Simulation summary

DFT-r2SCAN run on Tm2YbS4 in Pnma (remark: 4f moments left out; the magnetic order is undecided) finished: magnetic moment = 0.01 Bohr magnetons per atom
r2SCAN+U run on NiVO3 in Cc finished: max. atomic moment = 1.65 Bohr magnetons, spontaneous magnetization = 0.00 T, energetic preference for ferromagnetism over the lowest-lying alternative ordering = -11 meV per magnetic atom
r2SCAN+rVV10 run on BiInWSe5 in P3 finished: formation energy per atom = -0.53 eV atom⁻¹
DFT-r2SCAN run on LaPd6Si3 in P2_1/c finished: formation energy per atom = -0.83 eV atom⁻¹
DFT-r2SCAN run on MgW2MoN6 in P1 finished: shear modulus of elasticity = 91 GPa, Young modulus = 236 GPa
DFT-r2SCAN run on Sr2CoSe4 in P2_1/c (remark: the magnetic order is undecided) finished: magnetic moment = 0.14 Bohr magnetons per atom
HSE06 fit to orders run on La6Gd2O11 in P63/mmc, transition: Néel finished: Curie-Weiss temperature from HSE06 energy mapping = -88 K
DFT-r2SCAN run on Fe2SnGe in P6mm finished: formation energy per atom = 0.06 eV atom⁻¹
DFT-r2SCAN run on La4CuMn3P3O4Te in P4/nmm finished: volumetric mass density = 5.88 g/cc, decomposition energy (negative if stable) = 8 meV atom⁻¹, cohesive energy Ec = 5.53 eV atom⁻¹
r2SCAN+rVV10 run on zirconia in P2_1/m finished: cell volume per atom = 11.7 Å³ per atom [expt.: ZrO2 (P21/c): volume 11.72 Å³/atom (diffraction)]
DFT-r2SCAN run on pyrochlore gadolinium hafnate finished: magnetic moment = 0.00 Bohr magnetons per atom
DFT-r2SCAN run on Sr2RuO5 in C2/c finished: max. atomic moment = 0.94 Bohr magnetons, spontaneous magnetization = 0.00 T, energetic preference for ferromagnetism over the lowest-lying alternative ordering = -18 meV per magnetic atom
DFT-r2SCAN run on NiAs-type magnesium sulfide in P6_3/mmc finished: computed electronic band gap = 4.07 eV
DFT-r2SCAN run on ScZrFe4 in F-43m, (211) face finished: specific surface energy = 2.32 J/m^2
DFT-r2SCAN run on SrScZrN3 in Pmmn finished: cell volume per atom = 14.7 Å³ per atom
r2SCAN+rVV10 run on CsBa3PbBi in Pmc2_1, (010) face finished: specific surface energy = 0.36 J/m^2
r2SCAN+rVV10 run on FrRbPa2Te6 in Fm-3m finished: cell volume per atom = 41.3 Å³ per atom
DFT-r2SCAN run on Ba3MoO5 in I4/mcm finished: computed electronic band gap = 0.46 eV
DFT-HSE06 run on La4Fe6O15 in Cm finished: computed smallest direct gap = 3.40 eV
r2SCAN+rVV10 run on Ca15CrMn2Bi6N6 in P4/mmm, (100) face finished: specific surface energy = 0.96 J/m^2
r2SCAN+rVV10 run on α-MnSe in Fm-3m finished: magnetic moment = 0.00 Bohr magnetons per atom
r2SCAN+U run on CoFeInO4 in R3m finished: formation energy per atom = -1.65 eV atom⁻¹
r2SCAN+rVV10 run on B2O2S in C2 finished: formation energy per atom = -1.83 eV atom⁻¹
r2SCAN+rVV10 run on LaMg2AsS5 in Cc finished: volumetric mass density = 3.78 g/cc, decomposition energy (negative if stable) = 59 meV atom⁻¹, cohesive energy Ec = 4.39 eV atom⁻¹
DFT-r2SCAN run on Cr3BC in Pnma, spin polarisation off finished: bulk modulus = 303 GPa
DFT-r2SCAN run on Mg3RuO5 in C2/m finished: formation energy per atom = -2.28 eV atom⁻¹
r2SCAN+U run on NiCr3O6 in I4_1/amd (remark: the magnetic order is undecided) finished: magnetic moment = 0.60 Bohr magnetons per atom
DFT-r2SCAN run on Li6LaAs3 in P6_3mc finished: cell volume per atom = 18.5 Å³ per atom
DFT-r2SCAN run on LiFe2Ga4 in P4/mmm finished: magnetic moment = 0.00 Bohr magnetons per atom
r2SCAN+rVV10 run on CoNb3S6 in P6_322 finished: cell volume per atom = 17.2 Å³ per atom
DFT-r2SCAN run on LuScVFe3 in R3m, (11-23) face finished: specific surface energy = 1.93 J/m^2
DFT-r2SCAN run on aluminum vanadate in P2/c finished: optical dielectric constant calculated with r2SCAN = 6.27